Simulation summary

Q: What does HSE06 give for Cl4KMnNa (P21/m)?
A: The computed least direct gap is 5.31 eV.

Q: What does r²SCAN give for Cu3RuSc4 (P4/mmm)?
A: The volume is 17 Å³ per atom.

Task: estimate the r²SCAN result for Nb2Pd9Y (I4/mmm).
Answer: reflectance (450 nm) 57 %, reflectance (550 nm) 57 %, reflectance (633 nm) 54 % and reflectance (650 nm) 55 %

Q: What does r²SCAN give for Ba3IrO7 (P4/mbm)?
A: The shear modulus is 29.5 GPa, the Young's modulus is 79.2 GPa, the Poisson ratio is 0.34, the density is 6.85 g/cm³, the hydrostatic bulk modulus is 82.0 GPa and the universal anisotropy index is 4.3.

Q: What does r²SCAN give for LaMg2Pd9 (P4/mmm)?
A: The reflectance (450 nm) is 54 %, the reflectance (550 nm) is 52 %, the reflectance (633 nm) is 49 % and the reflectance (650 nm) is 50 %.

Task: estimate the r²SCAN result for NaPbAlF6 (P-31c).
Answer: electrons per atom (filled shells, Pb 6s) 1.9, band centre from the valence band top (filled shells, Pb 6s) -4.08 eV, electrons per atom (filled shells, Pb 6p) 0.6, band centre from the valence band top (filled shells, Pb 6p) -3.35 eV, electrons per atom (filled shells, Al 3p) 0.5 and band centre from the valence band top (filled shells, Al 3p) -3.79 eV

Q: What does r²SCAN+rVV10 give for Ba3P6Sn4 (P21/m)?
A: The gap slope with pressure is -42.2 meV/GPa, the computed gap slope with log volume is 1.75 eV, the computed least direct gap slope with log volume is 1.75 eV and the hydrostatic bulk modulus is 41.5 GPa.

Task: estimate the r²SCAN result for Al6MnTa6 (R-3m).
Answer: quadrupole coupling size (Al) 3.78 MHz and highest NQR line (Al) 1.05 MHz

Task: estimate the r²SCAN result for Mo5TaW6 (Immm).
Answer: states at Fermi level with spin-orbit coupling 0.40 per eV per atom

Q: What does r²SCAN+U give for La3UO7 (Cmcm)?
A: The electrons per atom (filled shells, La 5d) is 1.1, the band centre from the valence band top (filled shells, La 5d) is -3.12 eV, the electrons per atom (filled shells, La 4f) is 0.2, the band centre from the valence band top (filled shells, La 4f) is -2.10 eV, the electrons per atom (filled shells, U 6d) is 1.6 and the band centre from the valence band top (filled shells, U 6d) is -4.11 eV.

Q: What does r²SCAN give for NO2ReSr (Pmma)?
A: The quadrupole coupling size (Re) is 658 MHz, the highest NQR line (Re) is 192 MHz, the field gradient Vzz (N) is 3.13 ×10²¹ V/m², the field gradient's asymmetry (N) is 0.77, the quadrupole coupling size (N) is 1.54 MHz and the highest NQR line (N) is 1.46 MHz.

Task: estimate the r²SCAN result for La4Pt2Ru (Pbam).
Answer: states at the Fermi level per eV per atom of its element (La 5d) 0.71, states at the Fermi level per eV per atom of its element (La 4f) 0.061, states at the Fermi level per eV per atom of its element (Ru 4d) 0.10 and states at the Fermi level per eV per atom of its element (Pt 5d) 0.082

Task: estimate the HSE06 result for InNiO3 (R3c).
Answer: computed band gap 0.0 eV

Task: estimate the r²SCAN+U result for PbMnO3 (Pm-3m).
Answer: magnetic moment 0.6 μB per atom

Q: What does r²SCAN give for NpS3Ti (Pnma)?
A: The states at the Fermi level is 0.27 per eV per atom.

Q: What does HSE06 give for Ir2Sn2Sr (P4/nmm)?
A: The computed band gap is 0.0 eV.

Task: estimate the r²SCAN+rVV10 result for the 119Sn Mössbauer effect in GaS3Sn (P21).
Answer: isomer shift against CaSnO3 or SnO2 (Sn) 2.63 mm/s, quadrupole splitting (Sn) 0.30 mm/s, field gradient Vzz (Sn) -3.66 ×10²¹ V/m² and field gradient's asymmetry (Sn) 0.19

Q: What does r²SCAN+rVV10 give for C12H16K2N12O16Zn (C2/m)?
A: The mean Bader charge (K) is 0.91 e, the mean Bader charge (Zn) is 1.40 e, the mean Bader charge (C) is 1.97 e, the mean Bader charge (O) is -1.26 e, the mean Bader charge (N) is -1.34 e and the mean Bader charge (H) is 0.58 e.

Q: What does r²SCAN+rVV10 give for AuCuGa2Te4 (I-4)?
A: The electron density of states mass is 0.044 m_e, the effective density of conduction states at 300 K is 2.3e+17 per cm³, the distance to the next conduction band is 1.19 eV, the hole mass is 0.44 m_e, the hole density of states mass is 0.92 m_e and the effective density of valence states at 300 K is 2.2e+19 per cm³.

Task: estimate the r²SCAN+rVV10 result for Cl8Hg2Tc (C2/m).
Answer: Neel temperature 26 K, mean field temperature 62 K, Curie Weiss temperature -64 K, magnon bandwidth 11 meV, fastest magnon speed 9.7 km/s and slowest magnon speed 1.5 km/s

Q: What does r²SCAN give for Au3RhZn7 (Cmcm)?
A: The mean Bader charge (Rh) is -0.65 e, the mean Bader charge (Au) is -0.68 e and the mean Bader charge (Zn) is 0.38 e.

Task: estimate the r²SCAN result for Mn3NiV4 (Pmmm).
Answer: resistivity times mean free path along worst axis 12.8 ×10⁻¹⁶ Ω m² and spin polarisation of current -64 %

Q: What does r²SCAN+rVV10 give for Ag2SbBr6 (Pnnm)?
A: The states at Fermi level with spin-orbit coupling is 0.78 per eV per atom.

Q: What does r²SCAN give for Ca2La2Pd3 (R-3m)?
A: The plasma frequency is 3.38 eV, the rms Fermi velocity is 4.01 ×10⁵ m/s, the resistivity times mean free path is 18.3 ×10⁻¹⁶ Ω m², the lowest plasma frequency is 3.01 eV, the highest plasma frequency is 3.55 eV and the resistivity times mean free path along best axis is 17.5 ×10⁻¹⁶ Ω m².

Task: estimate the r²SCAN result for Sc5Mg2RhPt2 (P4/mbm).
Answer: mean Bader basin volume (Sc) 13.2 Å³, mean Bader basin volume (Mg) 15.8 Å³, mean Bader basin volume (Rh) 33.9 Å³ and mean Bader basin volume (Pt) 37.5 Å³

Task: estimate the HSE06 result for C22H14 (P21).
Answer: computed least direct gap 2.97 eV and computed band gap with spin-orbit coupling 2.97 eV
Experimentally, C22H14 (P21) has an optical gap of 3.2 eV (20 K, transmission EELS).

Q: What does r²SCAN give for Au8CaPt4 (I4/mmm)?
A: The mean Bader basin volume (Ca) is 13.5 Å³, the mean Bader basin volume (Pt) is 17.4 Å³ and the mean Bader basin volume (Au) is 19.5 Å³.

Task: estimate the r²SCAN result for BiLa5Pd2 (I4/mcm) (remark: metallic, and in good metals electrons carry most of the heat).
Answer: bulk over shear modulus 4.54, longitudinal sound speed 2.92 km/s, transverse sound speed 1.20 km/s, mean sound speed 1.36 km/s, Debye temperature 130 K and minimum lattice thermal conductivity 0.30 W/(m K)

Q: What does r²SCAN give for Ir6NiW5 (Immm)?
A: The permittivity at 633 nm (ε1) is -0.75 and the permittivity at 633 nm (ε2) is 36.

Task: estimate the r²SCAN+rVV10 result for BaSe2Zn (P42/m).
Answer: shear modulus 13.3 GPa, Young's modulus 34.2 GPa, Poisson ratio 0.29, density 4.30 g/cm³, hydrostatic bulk modulus 26.6 GPa and universal anisotropy index 0.57

Task: estimate the r²SCAN with spin–orbit coupling result for C12H12CdN10O2 (P21/c).
Answer: valence spin splitting 0.00 meV, valence spin splitting coefficient α 0.00 eV Å, conduction spin splitting 0.00 meV and conduction spin splitting coefficient α 0.00 eV Å

Q: What does r²SCAN+rVV10 give for Au2TeS (Cm)?
A: The shear modulus is 12.2 GPa, the Young's modulus is 32.2 GPa, the Poisson ratio is 0.33, the density is 9.52 g/cm³, the hydrostatic bulk modulus is 24.3 GPa and the universal anisotropy index is 6.6.